We ran HSE06 on MgGeN$_{2}$ [No. 166] and found that its calculated energy band gap is 3.88 eV. When MgGeN2 (Pna21) is measured, the band gap is 4.28 eV (film, optical transmittance). We ran SCAN on Ag$_{2}$RbKCs$_{2}$Sb$_{2}$ [No. 6] and found that its calculated energy band gap is 1.46 eV. We ran HSE06 on ZnRu2B2 [P4/mbm] and found that its calculated energy band gap is 0.00 eV. We ran evGW0@r2SCAN on SeO$_{2}$ [No. 41] and found that its calculated energy band gap is 3.66 eV. We ran M06-SX on Hf$_{2}$ZrS$_{2}$Se$_{4}$ [No. 156] (constrained to the ZrPt$_{2}$S$_{2}$Se$_{4}$ lattice) and found that its calculated energy band gap is 0.81 eV. We ran evGW@r2SCAN on CdZnTe2 [Pmm2] and found that its calculated energy band gap is 1.97 eV. When Pb$_{4}$GeSn$_{3}$ [No. 215] is calculated with HSE06, the calculated energy band gap is 0.00 eV. When Al$_{2}$MnV [No. 216] is calculated with HSE06, the calculated energy band gap is 0.49 eV. We ran r2SCAN on Zn$_{3}$AsBrCl$_{2}$ [No. 6] and found that its calculated energy band gap is 1.53 eV. When AuKF$_{6}$ [No. 148] (constrained to the RbAuF$_{6}$ lattice) is calculated with RS-DDH, the calculated energy band gap is 6.82 eV. We ran HSE06 on GaRbGeCl$_{6}$ [No. 149] and found that its calculated energy band gap is 3.90 eV. When Al$_{2}$NP [No. 156] (at 7.5 GPa) is calculated with r2SCAN, the calculated energy band gap is 0.00 eV.